Simulation summary

[rigid-ion Morse (force field)] cubic perovskite BaTiO₃, -3% uniaxial strain along [111]: cell volume per atom = 12.6 Å^3/atom [expt.: unstrained BaTiO3 (Pm-3m): volume = 13.61 Å³/atom (diffraction)]
[PBE+U] V₄Bi₂O₉ (Pbam): net magnetic moment μ = 0.53 μB/atom